Within r²SCAN, Cd$_{2}$Hg$_{4}$S$_{3}$Se$_{3}$ (P3m1) (under biaxial strain of +1.2% in the (0001) plane) is found to have an average volume per atom of 28 Å³ per atom. Within EAM (force field), CoNiAg$_{14}$ (Cmmm) is found to have an average volume per atom of 16 Å³ per atom. MgCuZn$_{2}$O$_{4}$ (I-42m) (at p = 4 GPa) was studied in r²SCAN, where its average volume per atom equals 11 Å³ per atom. Zr$_{3}$O (P6$_{3}$22) (under biaxial strain of +1.5% in the (11-20) plane) was studied in BEEF-vdW, where its average volume per atom equals 18 Å³ per atom. Experimentally, unstrained Zr3O (R-3c) has a volume of 17.83 Å³/atom (diffraction). Within r²SCAN-L, TbOF (Cmme) is found to have an average volume per atom of 12 Å³ per atom. Within r²SCAN, Co3Pt4Cu5 (P3m1) is found to have an average volume per atom of 13 Å³ per atom. CuAuSn (I4/mmm) was studied in HSE12s, where its average volume per atom equals 18 Å³ per atom. trigonal Pd₃TeSSe₄ (P3m1) (+0.5% biaxial strain in the (0001) plane) was studied in r²SCAN+D3(BJ), where its average volume per atom equals 20 Å³ per atom. CsScS$_{2}$ (P6$_{3}$/mmc) (at p = 1 GPa) was studied in r²SCAN+SOC, where its average volume per atom equals 25 Å³ per atom. In$_{5}$N$_{2}$As$_{2}$Sb (R3m) was studied in r²SCAN, where its average volume per atom equals 24 Å³ per atom. Within SOGGA, Pb$_{3}$SnS$_{2}$Se$_{2}$ (Pmm2) (+1.5% axial strain in the [100] direction) is found to have an average volume per atom of 26 Å³ per atom. Within PET-OMat-S (machine-learned potential), SnGeSSe (Pmmn) is found to have an average volume per atom of 25 Å³ per atom. Ca$_{2}$Fe$_{2}$Pb$_{2}$C (C2/m) (under biaxial strain of -3% in the (001) plane) was studied in r²SCAN, where its average volume per atom equals 20 Å³ per atom. Within r²SCAN, K$_{2}$CuAuCl$_{6}$ (I4/mmm) (under biaxial strain of +1% in the (001) plane) is found to have an average volume per atom of 26 Å³ per atom. TaNiB (Cmcm) (at p = 2 GPa) was studied in BEEF-vdW, where its average volume per atom equals 11 Å³ per atom. PdCoNiAuIn$_{6}$ (Pm) (under biaxial strain of +3% in the (001) plane) was studied in r²SCAN, where its average volume per atom equals 20 Å³ per atom. Within SevenNet-0 (machine-learned potential), Sc$_{3}$InO (Pm-3m) is found to have an average volume per atom of 18 Å³ per atom. Be$_{3}$Zn$_{3}$S$_{4}$Te$_{2}$ (P3m1) was studied in BEEF-vdW, where its average volume per atom equals 20 Å³ per atom. Within PET-OMat-S (machine-learned potential), Rh$_{4}$Co$_{4}$Hg$_{4}$Al$_{3}$Ga (P-43m) is found to have an average volume per atom of 15 Å³ per atom. Y$_{4}$FeRuCo$_{2}$ (Pm) (under biaxial strain of -0.75% in the (010) plane) was studied in HSE (remark: doubtful), where its average volume per atom equals 22 Å³ per atom. Within r²SCAN, NiCu$_{3}$InBi (P3m1) is found to have an average volume per atom of 17 Å³ per atom. MgAl$_{2}$P$_{2}$ (P6$_{3}$/mmc) was studied in LDA, where its average volume per atom equals 19 Å³ per atom. Ta$_{2}$CoIrGe$_{2}$ (Pmc2$_{1}$) (under biaxial strain of -1.2% in the (100) plane) was studied in MACE-MPA-0 (machine-learned potential), where its average volume per atom equals 15 Å³ per atom. Within PET-OMAD-S (machine-learned potential), Sc$_{2}$TiNbGe$_{2}$ (P-4m2) is found to have an average volume per atom of 18 Å³ per atom. Within rVV10, C$_{10}$H$_{4}$Cl$_{4}$N$_{2}$O$_{2}$ (C2/c) (at p = 3 GPa) is found to have an average volume per atom of 12 Å³ per atom. When C10H4Cl4N2O2 (C2/c) at ambient pressure is measured, the volume is 13.57 Å³/atom (173 K, diffraction). Y$_{5}$CoAg$_{4}$ (P4/mmm) was studied in r²SCAN, where its average volume per atom equals 23 Å³ per atom. body-centered tetragonal Sn (I4/mmm) was studied in TPSS, where its average volume per atom equals 27 Å³ per atom. In experiments on it, the volume is 29.51 Å³/atom (diffraction). LuRhIn5 (P4/mmm) was studied in GGA-PBEsol, where its average volume per atom equals 22 Å³ per atom. Within LAK, Hf2ZrSiO8 (P-42m) is found to have an average volume per atom of 11 Å³ per atom. Within r²SCAN, Bi2S3 (P31c) is found to have an average volume per atom of 27 Å³ per atom. Experiment gives Bi2S3 (Pnma) a volume of 24.91 Å³/atom (diffraction). Within HSE, TaCu$_{5}$ (C2/m) is found to have an average volume per atom of 13 Å³ per atom. Nb$_{6}$NiAu (Pm-3) was studied in r²SCAN, where its average volume per atom equals 17 Å³ per atom.